Simulation summary

LiMg$_{7}$ (P-6m2, No. 187) by PBEsol -> lattice constant a 3.168 angstrom, c lattice constant 20.30 angstrom, crystal density 1.666 g cm⁻³, ⟨d$_{NN}$⟩ 3.113 angstrom
AgAu$_{3}$Cu$_{2}$Sn$_{2}$ (Pm, No. 6), -3% (001) biaxial strain by PBE -> lattice constant a 5.343 angstrom, b 4.126 angstrom, c lattice constant 6.819 angstrom, crystal density 11.94 g cm⁻³, ⟨d$_{NN}$⟩ 2.689 angstrom, minimum first-shell coordination distance d$_{min}$ of Ag 2.674 angstrom
NbMo$_{3}$S$_{8}$ (Imm2, No. 44), +0.5% (001) biaxial strain by PBE+D3(BJ) -> lattice constant a 3.205 angstrom, b 23.94 angstrom, c lattice constant 5.520 angstrom, crystal density 4.996 g cm⁻³, ⟨d$_{NN}$⟩ 2.408 angstrom, minimum first-shell coordination distance d$_{min}$ of Nb 2.436 angstrom
PtNi$_{3}$SiGe$_{3}$ (Pm, No. 6), -2.4% (001) biaxial strain by PBEsol -> lattice constant a 5.213 angstrom, b 3.405 angstrom, c lattice constant 6.018 angstrom, crystal density 9.593 g cm⁻³, ⟨d$_{NN}$⟩ 2.335 angstrom, minimum first-shell coordination distance d$_{min}$ of Pt 2.339 angstrom
SnSi$_{3}$ (P-4m2, No. 115), -1.5% (001) biaxial strain by PBE -> lattice constant a 4.000 angstrom, c lattice constant 5.857 angstrom, crystal density 3.597 g cm⁻³, ⟨d$_{NN}$⟩ 2.438 angstrom, minimum first-shell coordination distance d$_{min}$ of Sn 2.569 angstrom, longest Sn bond length in the first coordination shell 2.569 angstrom
SiGe$_{5}$N$_{8}$ (Pm, No. 6) by PBE -> lattice constant a 8.040 angstrom, b 3.081 angstrom, c lattice constant 8.055 angstrom, crystal density 4.831 g cm⁻³, ⟨d$_{NN}$⟩ 1.821 angstrom, β angle of the conventional unit cell 119.9 degrees
NaLaSn$_{2}$O$_{6}$ (Fm-3m, No. 225) by PBE -> lattice constant a 8.146 angstrom, crystal density 6.087 g cm⁻³, ⟨d$_{NN}$⟩ 2.205 angstrom
gamma-InSe (R3m), -0.5% biaxial strain in the (0001) plane by PBE+D3(BJ) -> lattice constant a 4.018 angstrom, c lattice constant 25.01 angstrom, crystal density 5.521 g cm⁻³, ⟨d$_{NN}$⟩ 2.658 angstrom, minimum first-shell coordination distance d$_{min}$ of In 2.657 angstrom, longest In bond length in the first coordination shell 2.792 angstrom [lab value: unstrained InSe (rhombohedral, R3m): density 5.53 g/cm³; unstrained InSe (γ-3R, R3m): a = 4, c = 24.946 Å (single crystal)]
RbHgF$_{3}$ (Pm-3m, No. 221) by PBE -> lattice constant a 4.626 angstrom, crystal density 5.755 g cm⁻³, ⟨d$_{NN}$⟩ 2.504 angstrom, minimum first-shell coordination distance d$_{min}$ of F 2.313 angstrom, longest F bond length in the first coordination shell 2.313 angstrom [lab value: a = 4.47 Å (cubic perovskite)]
W$_{2}$IrPt (Pmm2, No. 25), -1.5% (100) biaxial strain by r2SCAN -> lattice constant a 2.787 angstrom, b 4.404 angstrom, c lattice constant 4.827 angstrom, crystal density 21.16 g cm⁻³, ⟨d$_{NN}$⟩ 2.717 angstrom, minimum first-shell coordination distance d$_{min}$ of Pt 2.718 angstrom
Mo2RhNiAl4 (R-3m) by PBE -> lattice constant a 4.326 angstrom, c lattice constant 20.91 angstrom, crystal density 6.781 g cm⁻³, ⟨d$_{NN}$⟩ 2.588 angstrom, minimum first-shell coordination distance d$_{min}$ of Rh 2.551 angstrom, longest Rh bond length in the first coordination shell 2.635 angstrom
Sc2GaAlO6 (P-6m2) by LDA -> lattice constant a 3.230 angstrom, c lattice constant 11.51 angstrom, crystal density 4.513 g cm⁻³, ⟨d$_{NN}$⟩ 1.922 angstrom, minimum first-shell coordination distance d$_{min}$ of Al 1.841 angstrom, longest Al bond length in the first coordination shell 1.865 angstrom
Ag$_{2}$CuSn (Pmn2$_{1}$, No. 31), -1.6% (100) biaxial strain by PBEsol -> lattice constant a 4.688 angstrom, b 4.897 angstrom, c lattice constant 5.764 angstrom, crystal density 9.989 g cm⁻³, ⟨d$_{NN}$⟩ 2.783 angstrom, minimum first-shell coordination distance d$_{min}$ of Cu 2.811 angstrom
Mg$_{2}$SSe (P4/mmm, No. 123), under uniaxial strain of -1.5% in the [110] direction by PBEsol -> lattice constant a 3.740 angstrom, c lattice constant 5.332 angstrom, crystal density 3.554 g cm⁻³, ⟨d$_{NN}$⟩ 2.620 angstrom, minimum first-shell coordination distance d$_{min}$ of Se 2.620 angstrom, longest Se bond length in the first coordination shell 2.669 angstrom
NiAs-type MoN, under uniaxial strain of -1.2% in the [0001] direction by PBE -> lattice constant a 2.867 angstrom, c lattice constant 5.605 angstrom, crystal density 9.151 g cm⁻³, ⟨d$_{NN}$⟩ 2.169 angstrom, minimum first-shell coordination distance d$_{min}$ of Mo 2.169 angstrom, longest Mo bond length in the first coordination shell 2.169 angstrom [lab value: unstrained MoN (hexagonal): density 9.2 g/cm³ (298 K)]
NaFe$_{2}$O$_{3}$ (P-3m1, No. 164) by PBE (remark: not the ground state) -> lattice constant a 3.069 angstrom, c lattice constant 7.889 angstrom, crystal density 4.714 g cm⁻³, ⟨d$_{NN}$⟩ 2.136 angstrom, minimum first-shell coordination distance d$_{min}$ of Na 2.401 angstrom, longest Na bond length in the first coordination shell 2.401 angstrom [lab value: a = 3.047, c = 7.778 Å (diffraction)]
VOF (P2$_{1}$/c, No. 14), under uniaxial strain of +1% in the [001] direction by PBEsol -> lattice constant a 5.050 angstrom, b 4.822 angstrom, c lattice constant 5.037 angstrom, crystal density 4.753 g cm⁻³, ⟨d$_{NN}$⟩ 2.011 angstrom, minimum first-shell coordination distance d$_{min}$ of O 1.988 angstrom [lab value: unstrained VOF (rutile, P42/mnm): density 4.41 g/cm³ (X-ray density, X-ray cell)]
Sn₆Co₆Sm (P6/mmm) by PBE -> lattice constant a 5.404 angstrom, c lattice constant 8.613 angstrom
Ba3AlAs3 (Cmce), +1.5% biaxial strain in the (001) plane by PBEsol -> lattice constant a 20.01 angstrom, b 6.918 angstrom, c lattice constant 13.11 angstrom, crystal density 4.857 g cm⁻³, ⟨d$_{NN}$⟩ 2.855 angstrom, minimum first-shell coordination distance d$_{min}$ of Al 2.514 angstrom [lab value: Ba3AlAs3 (Cmce): a = 19.854, b = 6.864, c = 13.285 Å (200 K, diffraction, on the paper's own axes); unstrained Ba3AlAs3 (orthorhombic, Cmce): density 4.87 g/cm³ (200 K, from X-ray cell)]
TaN (P-62m), -1.6% uniaxial strain along [0001] by PBEsol -> lattice constant a 5.203 angstrom, c lattice constant 2.851 angstrom, crystal density 14.53 g cm⁻³, ⟨d$_{NN}$⟩ 2.077 angstrom, minimum first-shell coordination distance d$_{min}$ of Ta 2.043 angstrom, longest Ta bond length in the first coordination shell 2.145 angstrom [lab value: unstrained TaN (hexagonal, P-62m): density 14.1 g/cm³ (directly measured, not X-ray density); unstrained TaN (ε, hexagonal, P-62m): a = 5.191, c = 2.906 Å]
MnN (I-4m2, No. 119) by PBE -> lattice constant a 3.034 angstrom, c lattice constant 4.322 angstrom, crystal density 5.754 g cm⁻³, ⟨d$_{NN}$⟩ 1.863 angstrom
Sn₄Fe₆HoGe₂ (P6/mmm) by PBE -> lattice constant a 5.290 angstrom, c lattice constant 8.730 angstrom
Ta$_{3}$SnS$_{6}$ (P6$_{3}$/mcm, No. 193), -1% (11-20) biaxial strain by PBEsol -> lattice constant a 5.692 angstrom, c lattice constant 14.35 angstrom, crystal density 6.995 g cm⁻³, ⟨d$_{NN}$⟩ 2.486 angstrom, minimum first-shell coordination distance d$_{min}$ of S 2.449 angstrom, longest S bond length in the first coordination shell 2.479 angstrom
MgHgZn2O4 (P3m1) by PBE -> lattice constant a 3.346 angstrom, c lattice constant 11.25 angstrom, crystal density 6.391 g cm⁻³, ⟨d$_{NN}$⟩ 2.021 angstrom, minimum first-shell coordination distance d$_{min}$ of Zn 1.963 angstrom, longest Zn bond length in the first coordination shell 2.038 angstrom
MoReS$_{4}$ (P-6m2, No. 187), 1.5 GPa by PBE+D3(BJ) -> lattice constant a 3.118 angstrom, c lattice constant 11.77 angstrom, crystal density 6.879 g cm⁻³, ⟨d$_{NN}$⟩ 2.394 angstrom, minimum first-shell coordination distance d$_{min}$ of S 2.393 angstrom, longest S bond length in the first coordination shell 2.395 angstrom
Cd$_{3}$Cu$_{3}$P$_{4}$ (P-42m, No. 111), 6 GPa by PBE -> lattice constant a 5.732 angstrom, c lattice constant 5.609 angstrom, crystal density 5.873 g cm⁻³, ⟨d$_{NN}$⟩ 2.410 angstrom, minimum first-shell coordination distance d$_{min}$ of Cu 2.313 angstrom, longest Cu bond length in the first coordination shell 2.315 angstrom
IrPt3Si4 (Pm) by r2SCAN -> lattice constant a 5.511 angstrom, b 3.595 angstrom, c lattice constant 5.988 angstrom, crystal density 12.45 g cm⁻³, ⟨d$_{NN}$⟩ 2.409 angstrom, β angle of the conventional unit cell 90.37 degrees
Cd$_{2}$HgZnS$_{4}$ (P3m1, No. 156) by r2SCAN -> lattice constant a 4.068 angstrom, c lattice constant 13.45 angstrom, crystal density 5.332 g cm⁻³, ⟨d$_{NN}$⟩ 2.470 angstrom, minimum first-shell coordination distance d$_{min}$ of Cd 2.525 angstrom, longest Cd bond length in the first coordination shell 2.534 angstrom
In$_{5}$Sn (C2/m, No. 12), +0.75% (010) biaxial strain by PBEsol -> lattice constant a 16.83 angstrom, b 3.392 angstrom, c lattice constant 5.625 angstrom, crystal density 7.398 g cm⁻³, ⟨d$_{NN}$⟩ 3.273 angstrom, minimum first-shell coordination distance d$_{min}$ of In 3.270 angstrom
CdNi$_{2}$O$_{4}$ (Fd-3m, No. 227), spin-paired calculation by PBEsol -> lattice constant a 8.435 angstrom, crystal density 6.503 g cm⁻³, ⟨d$_{NN}$⟩ 1.973 angstrom
MnFeCoPd (P4mm) by PBEsol -> lattice constant a 2.726 angstrom, c lattice constant 6.492 angstrom, crystal density 9.502 g cm⁻³, ⟨d$_{NN}$⟩ 2.453 angstrom
TiSiO4 (P-3m1), at 4 GPa by r2SCAN -> lattice constant a 5.352 angstrom, c lattice constant 9.449 angstrom, crystal density 1.983 g cm⁻³, ⟨d$_{NN}$⟩ 1.671 angstrom, minimum first-shell coordination distance d$_{min}$ of Ti 1.755 angstrom, longest Ti bond length in the first coordination shell 1.804 angstrom